Relaxed structures from a DFT study of Cu on Zr's site in ZrSiO4 (I41/amd)

They can include metastable forms and reference structures, such as a clean host or a free molecule. Learned potentials proposed many of the starting structures, and made any amorphous part.

A periodic cell (CuO168Si42Zr41, charge +1, atomic moments summing to 1.9 μB), relaxed in r2SCAN:
252
Lattice="-13.2452 0 5.988 -6.6226 -13.2452 0 3.3113 3.3113 14.9701" pbc="T T T"
Si -3.313 -4.982 0.753
O -6.628 -12.747 1.184
O -6.645 -10.285 1.158
O -9.947 -12.802 1.825
O -3.361 -6.199 1.84
O -3.305 -3.755 1.819
Si -6.637 -11.509 2.242
Si -6.641 -5.041 2.231
Zr -3.312 -1.648 2.238
O -5.404 -8.268 2.63
O -5.407 -1.664 2.668
O -1.221 -1.635 2.66
O -7.865 -8.28 2.785
O -12.041 -11.571 3.325
O -7.85 -11.539 3.326
O -5.416 -11.549 3.322
O -7.847 -5.003 3.32
O -5.416 -5.008 3.305
Zr -9.942 -11.586 3.742
Zr -9.937 -4.961 3.742
Zr -3.324 -4.946 3.739
Si -6.626 -1.66 3.741
Si -6.57 -8.274 3.783
O -9.949 -9.491 4.17
O -9.947 -7.055 4.17
O -3.3 -7.061 4.203
O -9.934 -2.873 4.169
O -3.316 -2.867 4.159
O -3.32 -0.429 4.163
O -13.312 -9.479 4.835
O -6.567 -9.492 4.837
O -13.317 -7.073 4.827
O -6.572 -7.054 4.835
O -6.623 -2.878 4.815
O -6.632 -0.437 4.811
O 0.001 -0.426 4.806
Zr -13.264 -11.596 5.237
Zr -6.63 -11.59 5.241
Si -9.938 -8.273 5.24
Zr -13.252 -4.952 5.236
Zr -6.625 -4.957 5.241
Si -9.934 -1.65 5.239
Si -3.316 -1.647 5.234
O -17.791 -11.562 5.661
O -11.171 -11.57 5.667
O -8.726 -11.583 5.663
O -15.355 -11.548 5.668
O -11.16 -4.974 5.666
O -8.716 -4.969 5.664
O -4.528 -4.96 5.653
O -2.086 -4.964 5.652
O -11.174 -8.275 6.303
O -8.721 -8.273 6.312
O -4.525 -8.278 6.338
O -2.093 -1.65 6.3
O -11.153 -1.648 6.312
O -8.714 -1.65 6.314
O -4.534 -1.65 6.307
O -15.793 -8.261 6.359
Si -16.578 -11.555 6.74
Si -9.947 -11.582 6.735
Zr -13.225 -8.275 6.713
Si -9.936 -4.966 6.736
Si -3.305 -4.966 6.723
Zr -6.623 -1.652 6.74
Zr -13.246 -1.63 6.738
Zr -6.62 -8.272 6.763
O -6.636 -10.363 7.164
O -13.278 -10.35 7.164
O -13.261 -6.195 7.152
O -6.615 -6.178 7.168
O -13.252 -3.744 7.155
O -6.615 -3.743 7.166
O -6.631 0.45 7.154
O -0.001 0.447 7.152
O -9.941 -10.361 7.806
O -16.619 -10.335 7.824
O -9.937 -6.188 7.806
O -3.309 -6.186 7.8
O -9.933 -3.745 7.806
O -3.311 -3.745 7.793
O -3.323 0.444 7.81
O -9.94 0.461 7.807
Si -13.257 -11.579 8.232
Si -6.63 -11.586 8.233
Zr -9.924 -8.276 8.241
Zr -3.306 -8.287 8.248
Si -13.252 -4.966 8.223
Si -6.615 -4.96 8.243
Zr -9.932 -1.648 8.225
Zr -3.307 -1.649 8.224
Zr -16.512 -8.27 8.36
O -14.449 -8.273 8.626
O -12.025 -8.28 8.634
O -12.025 -1.637 8.646
O -1.216 -1.625 8.631
O -7.843 -8.259 8.663
O -5.409 -8.277 8.664
O -5.4 -1.661 8.654
O -7.838 -1.643 8.66
O -14.479 -11.581 9.301
O -12.035 -11.577 9.302
O -14.475 -4.984 9.292
O -12.028 -4.969 9.292
O -7.835 -4.963 9.312
O -5.395 -4.964 9.322
O -1.228 1.654 9.304
O 1.216 1.661 9.301
Zr -16.575 -11.603 9.732
Si -13.228 -8.28 9.72
Si -6.624 -8.267 9.74
Zr -9.924 -4.963 9.722
Zr -3.297 -4.964 9.688
Si -6.616 -1.655 9.731
Si -13.245 -1.642 9.717
Si 0.005 -1.633 9.701
Zr -3.316 1.654 9.731
O -9.928 -2.874 10.144
O -3.264 -2.876 10.13
O -9.932 -0.437 10.147
O -16.54 -9.49 10.19
O -9.936 -9.497 10.151
O -9.934 -7.061 10.15
O -3.351 -7.068 10.164
O -3.341 -0.441 10.167
O -13.251 -9.498 10.789
O -6.649 -9.495 10.797
O -13.243 -7.06 10.783
O -6.607 -7.047 10.812
O -13.247 -2.868 10.78
O -6.621 -2.872 10.807
O -6.594 -0.439 10.809
O 0.007 -0.422 10.787
Si -9.927 -8.279 11.225
Si -3.323 -8.312 11.22
Zr -13.237 -4.96 11.203
Zr -6.606 -4.957 11.248
Si -9.926 -1.659 11.22
Si -3.297 -1.675 11.223
Zr -6.627 1.653 11.225
Zr -0.001 1.67 11.224
Si -16.545 -8.276 11.274
O -2.061 -5.077 11.531
O -17.777 -11.596 11.648
O -15.337 -11.601 11.648
O -11.135 -4.967 11.638
O 2.091 1.657 11.648
O -8.694 -4.968 11.65
O -4.488 -4.817 11.687
O -2.096 1.646 11.652
O -4.534 1.652 11.655
O -4.556 -8.384 12.268
O -15.32 -8.274 12.322
O -11.15 -8.283 12.293
O -8.711 -8.275 12.299
O -4.488 -1.766 12.338
O -11.146 -1.657 12.288
O -8.706 -1.658 12.293
O -2.078 -1.635 12.293
Si -3.232 -5.139 12.639
Zr -13.233 -8.282 12.722
Zr -6.616 -8.28 12.73
Si -9.918 -4.969 12.715
Zr -6.618 -1.663 12.73
Zr -13.24 -1.644 12.705
Zr 0.012 -1.619 12.691
Si -9.933 1.65 12.721
Si -3.312 1.652 12.726
O -13.245 -10.376 13.143
O -6.64 -10.369 13.147
O -13.221 -6.187 13.114
O -13.222 -3.738 13.114
O -6.611 0.429 13.147
O 0.004 0.443 13.15
O -6.559 -6.182 13.157
O -6.592 -3.749 13.17
O -3.397 -6.361 13.596
O -2.735 -3.895 13.739
O -16.555 -10.373 13.787
O -9.933 -10.382 13.805
O -9.918 -6.188 13.79
O -9.914 -3.752 13.791
O -9.932 0.431 13.794
O -3.314 0.425 13.803
Zr -9.929 -8.284 14.217
Zr -3.332 -8.278 14.213
Si -13.22 -4.963 14.174
Si -6.54 -4.972 14.245
Zr -9.927 -1.658 14.212
Zr -3.292 -1.626 14.239
Si -6.619 1.65 14.219
Si -0.005 1.663 14.222
O -14.457 -8.272 14.647
O -12.019 -8.286 14.632
O -7.852 -8.27 14.648
O -5.418 -8.293 14.644
O -7.833 -1.659 14.64
O -5.394 -1.664 14.641
O -1.215 -1.663 14.642
O -12.017 -1.638 14.622
O -1.835 -4.582 14.709
O -14.445 -4.963 15.232
O -12.003 -4.969 15.252
O -7.794 -4.98 15.297
O -7.84 1.65 15.291
O -5.398 1.647 15.292
O -1.225 1.648 15.296
O 1.215 1.665 15.295
O -5.348 -4.941 15.353
Si -13.233 -8.287 15.713
Si -6.632 -8.274 15.719
Zr -9.91 -4.974 15.697
Si -6.616 -1.661 15.717
Zr -9.934 1.646 15.711
Zr -3.314 1.652 15.732
O -16.548 -9.51 16.111
O -9.94 -9.502 16.149
O -9.936 -7.06 16.137
Cu -3.504 -4.986 16.112
O -9.929 -2.887 16.137
O -3.379 -2.934 16.094
O -3.306 -0.486 16.14
O -9.925 -0.446 16.136
O -13.243 -2.863 16.738
O -13.229 -9.506 16.784
O -13.218 -7.064 16.776
O -6.631 -7.056 16.796
O -6.635 -2.875 16.797
O -6.617 -0.44 16.79
Zr -13.227 -4.962 17.124
Si -9.945 -8.275 17.216
Zr -6.653 -4.964 17.217
Si -9.927 -1.664 17.207
Zr -6.628 1.655 17.213
O -11.164 -4.987 17.613
O -4.531 1.64 17.636
O -8.716 1.652 17.639
O -8.731 -4.966 17.652
O -15.332 -8.342 18.256
O -11.165 -8.268 18.291
O -11.15 -1.652 18.277
O -8.718 -1.671 18.292
Zr -13.267 -8.278 18.706
Si -9.97 -4.968 18.704
Si -9.937 1.656 18.711
O -13.237 -3.709 19.018
O -13.378 -6.165 19.101
O -6.619 2.881 19.137
O -9.94 0.434 19.784
O -9.932 2.862 19.8
Si -13.463 -4.888 20.069
O -12.029 -1.682 20.635

A periodic cell (CuO168Si42Zr41, charge -2, atomic moments summing to 1 μB), relaxed in r2SCAN:
252
Lattice="-13.2452 0 5.988 -6.6226 -13.2452 0 3.3113 3.3113 14.9701" pbc="T T T"
O -4.594 -8.277 0.37
Si -3.309 -4.964 0.749
O -6.624 -10.346 1.114
O -6.623 -12.795 1.198
O -9.935 -12.814 1.818
O -3.302 -6.172 1.831
O -3.31 -3.74 1.819
Si -6.624 -11.52 2.219
Si -6.622 -5.03 2.221
Zr -3.311 -1.654 2.246
O -5.401 -1.657 2.672
O -1.22 -1.649 2.673
O -7.936 -8.279 2.854
O -5.319 -8.279 2.853
O -12.031 -11.603 3.319
O -7.839 -11.552 3.316
O -5.41 -11.552 3.317
O -7.837 -4.999 3.317
O -5.408 -4.999 3.318
Zr -9.929 -11.575 3.739
Zr -9.927 -4.981 3.742
Zr -3.317 -4.978 3.74
Si -6.623 -1.662 3.741
Si -6.628 -8.278 3.759
O -9.995 -9.513 4.198
O -9.994 -7.043 4.198
O -3.265 -7.041 4.197
O -9.934 -2.879 4.167
O -3.31 -2.875 4.167
O -3.309 -0.433 4.167
O -13.248 -9.495 4.813
O -13.248 -7.054 4.814
O -6.622 -2.88 4.812
O -6.626 -0.44 4.813
O 0.001 -0.428 4.814
O -6.629 -9.493 4.867
O -6.629 -7.061 4.864
Zr -13.248 -11.585 5.235
Zr -6.625 -11.566 5.232
Si -9.969 -8.278 5.246
Zr -13.246 -4.956 5.241
Zr -6.622 -4.987 5.232
Si -9.933 -1.658 5.237
Si -3.309 -1.654 5.236
O -17.763 -11.605 5.653
O -15.332 -11.588 5.666
O -11.161 -11.602 5.67
O -8.717 -11.592 5.666
O -8.716 -4.961 5.667
O -4.527 -4.96 5.666
O -2.082 -4.952 5.67
O -11.158 -4.95 5.673
O -15.381 -8.276 6.292
O -11.181 -8.276 6.334
O -8.745 -8.278 6.32
O -4.524 -8.278 6.319
O -11.149 -1.655 6.312
O -8.713 -1.658 6.31
O -4.529 -1.654 6.31
O -2.089 -1.654 6.309
Si -16.556 -11.589 6.736
Si -9.938 -11.591 6.735
Zr -13.295 -8.271 6.737
Zr -6.634 -8.276 6.734
Si -9.935 -4.961 6.738
Si -3.306 -4.963 6.735
Zr -6.622 -1.66 6.731
Zr -13.246 -1.617 6.734
O -13.253 -10.37 7.16
O -6.629 -10.371 7.175
O -13.249 -6.174 7.162
O -6.63 -6.183 7.171
O -13.243 -3.73 7.163
O -6.627 -3.743 7.159
O -6.626 0.434 7.162
O 0 0.433 7.163
O -16.549 -10.381 7.817
O -9.94 -10.374 7.811
O -9.939 -6.18 7.813
O -3.305 -6.184 7.805
O -9.93 -3.743 7.813
O -3.307 -3.742 7.805
O -9.933 0.432 7.806
O -3.311 0.435 7.806
Si -13.251 -11.589 8.232
Zr -16.647 -8.276 8.23
Zr -9.954 -8.277 8.23
Zr -3.317 -8.278 8.233
Si -13.244 -4.951 8.233
Si -6.625 -4.961 8.233
Zr -9.934 -1.65 8.234
Zr -3.309 -1.656 8.235
Si -0.003 1.651 8.236
O -14.486 -8.276 8.644
O -12.042 -8.275 8.665
O -7.857 -8.276 8.659
O -5.411 -8.279 8.659
O -7.843 -1.656 8.656
O -5.405 -1.654 8.656
O -1.213 -1.655 8.655
O -12.021 -1.65 8.661
O -14.466 -11.596 9.308
O -12.028 -11.587 9.303
O -12.022 -4.96 9.307
O -7.842 -4.959 9.308
O -5.401 -4.96 9.293
O -14.459 -4.95 9.31
O -1.223 1.648 9.308
O 1.217 1.651 9.308
Zr -16.568 -11.574 9.728
Si -13.275 -8.276 9.722
Si -6.634 -8.279 9.727
Zr -9.924 -4.965 9.735
Zr -3.302 -4.967 9.724
Si -6.624 -1.655 9.73
Si 0.006 -1.654 9.73
Si -13.244 -1.645 9.729
Zr -3.313 1.654 9.731
O -3.311 -7.07 10.147
O -3.307 -2.861 10.145
O -3.313 -0.431 10.14
O -16.511 -9.513 10.185
O -9.942 -9.5 10.156
O -9.94 -7.057 10.158
O -9.931 -2.873 10.158
O -9.932 -0.432 10.156
O -13.259 -9.495 10.801
O -6.64 -9.502 10.795
O -13.258 -7.057 10.8
O -6.632 -7.059 10.8
O -13.239 -2.867 10.801
O -6.627 -2.874 10.801
O -6.63 -0.432 10.796
O 0.012 -0.431 10.796
Si -16.548 -8.277 11.231
Si -9.934 -8.28 11.228
Si -3.312 -8.29 11.224
Zr -13.241 -4.964 11.225
Zr -6.596 -4.967 11.232
Si -9.927 -1.651 11.228
Si -3.309 -1.644 11.226
Zr -6.628 1.655 11.226
Zr -0.002 1.657 11.231
O -4.521 -4.963 11.595
O -2.085 -4.964 11.592
O -17.779 -11.598 11.654
O -15.336 -11.602 11.657
O -11.142 -4.967 11.655
O -8.701 -4.969 11.655
O -4.534 1.647 11.653
O -2.097 1.646 11.653
O 2.092 1.668 11.654
O -15.334 -8.278 12.317
O -11.155 -8.281 12.298
O -8.714 -8.28 12.298
O -4.547 -8.323 12.271
O -11.148 -1.654 12.299
O -8.708 -1.656 12.3
O -4.543 -1.616 12.274
O -2.075 -1.613 12.273
Zr -13.249 -8.276 12.724
Zr -6.61 -8.271 12.725
Si -9.918 -4.971 12.728
Si -3.302 -4.966 12.69
Zr -6.606 -1.662 12.727
Zr -0.011 -1.663 12.727
Zr -13.241 -1.65 12.72
Si -9.936 1.649 12.724
Si -3.315 1.635 12.732
O -6.634 -10.371 13.146
O -13.225 -6.183 13.144
O -13.222 -3.744 13.145
O -6.631 0.438 13.145
O 0.009 0.439 13.146
O -13.244 -10.369 13.15
O -6.571 -6.181 13.151
O -6.573 -3.752 13.152
O -3.305 -6.265 13.619
O -3.304 -3.675 13.63
O -16.559 -10.376 13.794
O -9.937 -10.379 13.793
O -9.92 -6.193 13.797
O -9.919 -3.749 13.797
O -9.936 0.432 13.799
O -3.314 0.423 13.809
Zr -9.93 -8.289 14.222
Zr -3.312 -8.206 14.233
Si -13.217 -4.964 14.22
Si -6.531 -4.967 14.247
Zr -9.927 -1.66 14.223
Zr -3.309 -1.728 14.235
Si -6.625 1.654 14.22
Si -0.001 1.656 14.22
O -14.461 -8.277 14.648
O -12.024 -8.279 14.642
O -7.847 -8.278 14.647
O -5.417 -8.293 14.635
O -12.021 -1.655 14.643
O -7.845 -1.657 14.649
O -5.415 -1.639 14.636
O -1.205 -1.639 14.636
O -14.446 -4.964 15.275
O -11.999 -4.967 15.292
O -7.799 -4.968 15.275
O -5.339 -4.966 15.343
O -7.846 1.655 15.291
O -5.407 1.652 15.293
O -1.219 1.654 15.293
O 1.217 1.66 15.294
Cu -3.309 -4.963 15.596
Si -13.241 -8.279 15.718
Si -6.624 -8.279 15.718
Zr -9.887 -4.973 15.725
Si -6.621 -1.654 15.72
Zr -3.312 1.619 15.716
Zr -9.937 1.658 15.72
O -16.557 -9.503 16.126
O -9.938 -9.511 16.142
O -9.931 -7.069 16.142
O -9.929 -2.872 16.144
O -3.311 -2.893 16.086
O -9.935 -0.435 16.146
O -3.31 -0.446 16.168
O -13.233 -9.503 16.784
O -13.234 -7.059 16.788
O -6.635 -7.071 16.8
O -13.233 -2.874 16.786
O -6.631 -2.862 16.801
O -6.625 -0.43 16.789
Si -9.937 -8.291 17.214
Zr -13.246 -4.967 17.216
Zr -6.54 -4.966 17.215
Si -9.934 -1.655 17.22
Zr -6.623 1.655 17.218
O -11.149 -4.966 17.642
O -8.707 -4.966 17.629
O -8.716 1.665 17.642
O -4.532 1.651 17.641
O -15.322 -8.324 18.259
O -11.158 -8.281 18.286
O -11.157 -1.656 18.287
O -8.717 -1.644 18.293
Zr -13.259 -8.271 18.714
Si -9.922 -4.963 18.707
Si -9.935 1.677 18.721
O -13.289 -6.182 19.138
O -13.289 -3.751 19.137
O -6.614 2.872 19.134
O -9.937 0.447 19.784
O -9.933 2.889 19.798
Si -13.334 -4.966 20.231
O -12.02 -1.655 20.637

A periodic cell (CuO168Si42Zr41, atomic moments summing to 2.8 μB), relaxed in r2SCAN:
252
Lattice="-13.2452 0 5.988 -6.6226 -13.2452 0 3.3113 3.3113 14.9701" pbc="T T T"
O -4.61 -8.28 0.343
Si -3.308 -4.967 0.747
O -6.62 -10.311 1.114
O -6.62 -12.764 1.185
O -9.932 -12.809 1.822
O -3.305 -6.184 1.821
O -3.309 -3.746 1.82
Si -6.621 -11.497 2.224
Si -6.622 -5.053 2.223
Zr -3.31 -1.654 2.244
O -5.402 -1.661 2.668
O -1.217 -1.645 2.668
O -7.91 -8.284 2.847
O -5.34 -8.283 2.843
O -12.024 -11.591 3.319
O -7.837 -11.537 3.313
O -5.406 -11.536 3.313
O -7.838 -5.014 3.312
O -5.407 -5.014 3.312
Zr -9.926 -11.586 3.738
Zr -9.928 -4.968 3.739
Zr -3.316 -4.967 3.734
Si -6.622 -1.659 3.74
Si -6.624 -8.278 3.799
O -9.954 -9.497 4.176
O -9.959 -7.055 4.176
O -3.295 -7.053 4.173
O -9.93 -2.875 4.167
O -3.312 -2.874 4.164
O -3.307 -0.434 4.166
O -13.252 -9.493 4.814
O -13.251 -7.058 4.813
O -6.622 -2.878 4.81
O -6.622 -0.438 4.811
O 0.003 -0.428 4.811
O -6.626 -9.498 4.868
O -6.626 -7.057 4.864
Zr -13.243 -11.588 5.236
Zr -6.622 -11.59 5.24
Si -9.947 -8.276 5.246
Zr -13.244 -4.958 5.237
Zr -6.624 -4.965 5.235
Si -9.932 -1.654 5.238
Si -3.309 -1.655 5.237
O -17.767 -11.597 5.658
O -15.333 -11.587 5.661
O -11.152 -11.587 5.664
O -8.713 -11.59 5.665
O -11.154 -4.964 5.665
O -8.715 -4.965 5.662
O -4.531 -4.963 5.658
O -2.086 -4.964 5.658
O -15.398 -8.276 6.303
O -11.167 -8.278 6.316
O -8.725 -8.277 6.317
O -4.533 -8.278 6.314
O -11.152 -1.65 6.311
O -8.713 -1.654 6.311
O -4.528 -1.653 6.31
O -2.089 -1.654 6.309
Si -16.553 -11.588 6.735
Si -9.933 -11.587 6.737
Zr -13.27 -8.274 6.729
Si -9.934 -4.966 6.736
Si -3.308 -4.965 6.724
Zr -6.621 -1.652 6.735
Zr -13.243 -1.634 6.744
Zr -6.629 -8.277 6.766
O -13.251 -10.364 7.158
O -6.624 -10.374 7.178
O -13.25 -6.181 7.157
O -6.629 -6.181 7.17
O -13.242 -3.737 7.16
O -6.627 -3.74 7.156
O -6.62 0.441 7.159
O 0.002 0.432 7.164
O -16.549 -10.371 7.809
O -9.933 -10.369 7.812
O -9.934 -6.185 7.81
O -3.309 -6.186 7.797
O -9.932 -3.746 7.809
O -3.306 -3.746 7.797
O -9.933 0.438 7.809
O -3.309 0.438 7.81
Si -13.247 -11.584 8.232
Zr -16.579 -8.278 8.221
Zr -9.944 -8.278 8.237
Zr -3.311 -8.281 8.236
Si -13.245 -4.96 8.23
Si -6.627 -4.957 8.231
Zr -9.931 -1.653 8.232
Zr -3.308 -1.651 8.232
Si 0 1.648 8.241
O -14.477 -8.277 8.645
O -12.036 -8.275 8.654
O -7.848 -8.278 8.667
O -5.405 -8.277 8.666
O -5.4 -1.654 8.655
O -1.216 -1.658 8.655
O -12.023 -1.645 8.655
O -7.84 -1.65 8.657
O -14.465 -11.59 9.306
O -12.026 -11.585 9.305
O -14.463 -4.96 9.304
O -12.024 -4.964 9.304
O -7.843 -4.958 9.307
O -5.403 -4.958 9.294
O -1.22 1.648 9.314
O 1.22 1.648 9.314
Zr -16.563 -11.587 9.727
Si -13.259 -8.277 9.723
Si -6.626 -8.278 9.738
Zr -9.932 -4.965 9.73
Zr -3.303 -4.966 9.691
Si -6.62 -1.652 9.729
Si 0.004 -1.656 9.729
Si -13.242 -1.647 9.727
Zr -3.312 1.655 9.735
O -3.309 -7.058 10.149
O -3.307 -2.875 10.147
O -16.544 -9.5 10.161
O -9.939 -9.498 10.156
O -9.937 -7.058 10.155
O -9.932 -2.874 10.153
O -9.935 -0.433 10.155
O -3.311 -0.437 10.156
O -13.253 -9.495 10.799
O -6.622 -9.499 10.808
O -13.254 -7.058 10.797
O -6.626 -7.056 10.805
O -13.241 -2.869 10.798
O -6.624 -2.873 10.8
O -6.617 -0.434 10.802
O 0 -0.439 10.804
Si -16.557 -8.276 11.23
Si -9.933 -8.278 11.228
Si -3.31 -8.275 11.228
Zr -13.24 -4.965 11.222
Zr -6.623 -4.964 11.222
Si -9.93 -1.654 11.226
Si -3.309 -1.659 11.227
Zr -6.624 1.657 11.228
Zr 0 1.653 11.233
O -4.526 -4.965 11.602
O -2.081 -4.965 11.599
O -17.777 -11.592 11.653
O -15.338 -11.588 11.653
O -11.143 -4.967 11.653
O -8.704 -4.967 11.654
O -4.531 1.649 11.656
O -2.094 1.649 11.658
O 2.093 1.663 11.658
O -15.338 -8.279 12.303
O -11.152 -8.278 12.301
O -8.713 -8.278 12.299
O -4.529 -8.272 12.3
O -11.149 -1.657 12.3
O -8.71 -1.657 12.298
O -4.528 -1.664 12.299
O -2.09 -1.663 12.299
Si -3.303 -4.965 12.647
Zr -13.243 -8.278 12.721
Zr -6.618 -8.276 12.729
Si -9.922 -4.969 12.725
Zr -13.241 -1.655 12.723
Zr -6.616 -1.656 12.725
Zr -0.001 -1.659 12.724
Si -3.312 1.647 12.732
Si -9.935 1.655 12.725
O -13.244 -10.369 13.15
O -13.23 -6.187 13.14
O -6.572 -6.183 13.148
O -13.228 -3.746 13.141
O -6.572 -3.749 13.147
O -6.625 0.437 13.148
O 0.003 0.436 13.15
O -6.624 -10.371 13.151
O -3.304 -6.191 13.712
O -3.304 -3.746 13.718
O -16.561 -10.371 13.8
O -9.934 -10.377 13.802
O -9.914 -6.187 13.8
O -9.914 -3.75 13.799
O -9.932 0.436 13.798
O -3.312 0.429 13.808
Zr -9.931 -8.287 14.221
Zr -3.309 -8.272 14.246
Si -13.223 -4.967 14.212
Si -6.533 -4.967 14.227
Zr -9.929 -1.655 14.221
Zr -3.309 -1.665 14.249
Si -6.623 1.656 14.222
Si 0.001 1.655 14.223
O -14.464 -8.276 14.644
O -12.024 -8.279 14.644
O -7.841 -8.276 14.645
O -5.408 -8.286 14.643
O -12.021 -1.656 14.645
O -7.841 -1.658 14.645
O -5.408 -1.646 14.642
O -1.212 -1.648 14.641
O -14.447 -4.967 15.275
O -12.002 -4.968 15.286
O -7.773 -4.966 15.288
O -5.315 -4.968 15.317
Cu -3.305 -4.98 15.313
O -7.843 1.656 15.294
O -5.403 1.653 15.295
O -1.219 1.652 15.296
O 1.221 1.66 15.296
Si -13.243 -8.278 15.716
Si -6.622 -8.277 15.719
Zr -9.904 -4.969 15.711
Si -6.622 -1.655 15.719
Zr -3.311 1.636 15.725
Zr -9.935 1.655 15.723
O -16.555 -9.497 16.145
O -9.933 -9.504 16.143
O -9.926 -7.062 16.14
O -9.924 -2.878 16.142
O -3.31 -2.93 16.088
O -9.932 -0.437 16.144
O -3.311 -0.475 16.154
O -13.246 -9.498 16.789
O -13.238 -7.057 16.786
O -6.628 -7.06 16.793
O -13.236 -2.878 16.786
O -6.627 -2.873 16.792
O -6.624 -0.435 16.792
Si -9.931 -8.283 17.214
Zr -13.228 -4.967 17.203
Zr -6.6 -4.966 17.207
Si -9.931 -1.658 17.216
Zr -6.623 1.656 17.215
O -11.145 -4.967 17.634
O -8.706 -4.967 17.632
O -4.53 1.649 17.637
O -8.714 1.662 17.645
O -15.335 -8.272 18.287
O -11.153 -8.276 18.285
O -11.153 -1.659 18.286
O -8.713 -1.653 18.29
Zr -13.246 -8.276 18.712
Si -9.928 -4.965 18.708
Si -9.933 1.663 18.72
O -13.283 -6.183 19.131
O -13.285 -3.751 19.132
O -6.619 2.875 19.134
O -9.934 0.443 19.79
O -9.932 2.882 19.797
Si -13.324 -4.967 20.212
O -12.023 -1.658 20.631

A periodic cell (CuO64Si16Zr15, charge +1, net moment 2 μB), relaxed in HSE06:
96
Lattice="6.6226 -6.6226 5.988 6.6226 6.6226 5.988 -6.6226 -6.6226 5.988" pbc="T T T"
O -1.195 -1.678 2.658
O 1.235 -1.655 2.693
Si 0 -1.662 3.748
Zr 3.307 1.637 3.757
O 3.377 -2.856 4.17
O 3.349 -0.443 4.19
O -0.036 -0.462 4.841
O -0.03 -2.858 4.853
Zr -0.008 -4.967 5.241
Si 3.403 -1.659 5.271
O 4.516 -4.965 5.644
O -4.532 -4.939 5.671
O -2.101 -4.94 5.674
O 2.085 -4.911 5.65
O 2.103 1.644 5.666
O 4.538 1.637 5.655
O 2.134 -1.668 6.314
O 4.586 -1.634 6.384
Si 3.307 -4.942 6.722
Zr 0.077 -1.668 6.72
Si 3.326 1.643 6.74
Si -3.32 -4.94 6.752
Zr 6.661 4.987 6.759
O 0.039 -6.175 7.147
O 6.552 0.38 7.129
O 6.626 -6.133 7.178
O -0.038 -3.738 7.182
O 6.601 -3.662 7.162
Cu 6.437 -1.678 7.165
O 6.633 2.831 7.153
O -3.307 -6.167 7.828
O 3.308 -6.167 7.778
O -3.341 -3.733 7.849
O 3.318 -3.733 7.814
O 3.313 0.432 7.822
O 3.347 2.864 7.806
Zr 3.347 -8.273 8.175
Si 0.011 -4.975 8.242
Si 6.623 -4.894 8.235
Zr 3.306 -1.642 8.245
Si 6.601 1.593 8.225
Zr -3.283 -8.266 8.257
O 1.251 -8.4 8.551
O -1.179 -1.657 8.633
O 1.234 -1.666 8.646
O 7.846 -1.661 8.608
O -1.166 -8.146 8.694
O 5.407 -1.666 8.775
O 1.229 -4.937 9.313
O 5.414 -4.922 9.325
O 7.836 -4.949 9.326
O 5.397 1.635 9.323
O 7.819 1.634 9.306
O -1.179 -5.055 9.354
Si 0.082 -8.463 9.658
Zr 3.324 -4.928 9.709
Si 0.03 -1.663 9.737
Zr 3.288 1.661 9.736
Zr 9.931 1.675 9.731
Si 6.702 -1.662 9.777
O 3.321 -7.021 10.042
O 3.186 -9.466 10.12
O 3.325 -2.852 10.166
O 9.989 -2.871 10.179
O 3.324 -0.431 10.168
O 9.955 -0.443 10.173
O -0.087 -9.694 10.597
O 0.577 -7.227 10.758
O 0.016 -2.885 10.812
O 6.694 -2.874 10.836
O 0.025 -0.469 10.827
O 6.686 -0.441 10.822
Si 3.081 -8.196 11.095
Zr -0.016 -11.596 11.224
Zr 6.618 -4.978 11.237
Si 3.333 -1.642 11.25
Zr 0.02 -4.927 11.254
Si 9.979 -1.653 11.25
O 1.456 -7.899 11.692
O 2.099 -4.959 11.653
O 4.524 -4.991 11.658
O 2.119 -1.65 12.33
O 8.753 -1.654 12.291
O 11.196 -1.65 12.311
O 4.555 -1.648 12.323
O 4.044 -8.265 12.36
Si 3.31 -4.975 12.739
Zr 6.651 -1.658 12.723
O 6.626 -6.224 13.12
O 6.583 -3.78 13.161
O 3.242 -6.191 13.819
O 3.333 -3.748 13.813
Si 6.609 -5.019 14.22
Zr 3.386 -8.267 14.347
O 5.376 -5.1 15.264
O 7.842 -5.046 15.272
